Computed values

Hf1 Ir1 Mg1 Tl1 [F-43m, #216] by HSE -> calculated smallest direct gap 1.528 eV, hole mass (harmonic mean over directions) 0.460 m_e, shear modulus (Hill average) 36.58 GPa, Young's modulus (Hill average) 101.3 GPa, elastic constant C11 157.4 GPa, elastic constant C12 140.6 GPa
K2MgSiTe4 [I-4] by WC (remark: without LO-TO splitting) -> highest zone-center phonon 356 cm-1
Be1 S2 Se2 Zn3 [Cmm2, #35], -1% biaxial strain in the (001) plane by HSE -> calculated band gap 3.28 eV
Br1 Fr6 I1 Se2 [P-6m2, #187] by r²SCAN -> lattice constant a 8.696 Å, lattice constant c 9.063 Å, density 4.764 g/cm³, mean distance to the nearest neighbour 3.618 Å, shortest distance from Br to its first shell of neighbours 4.349 Å, longest distance from Br to its first shell of neighbours 4.349 Å
HfPtZn2 [Fm-3m] by MACE-MPA-0 (machine-learned potential) (remark: without LO-TO splitting) -> highest zone-center phonon 183 cm-1
V4NiPd [Cmmm], +1.5% biaxial strain in the (001) plane by SevenNet-l3i5 (machine-learned potential) -> energy relative to the unstrained cell 2.239 meV/atom, mean in-plane stress, positive in tension 1.852 GPa
AlB2-type WB2 [P6/mmm] by r²SCAN -> volume 8.7 Å³/atom [observed: volume = 8.03 Å³/atom (diffraction)]
Cu2 F6 Te1 [P-31m, #162] by GGA-PBEsol -> hole mass (harmonic mean over directions) 2.035 m_e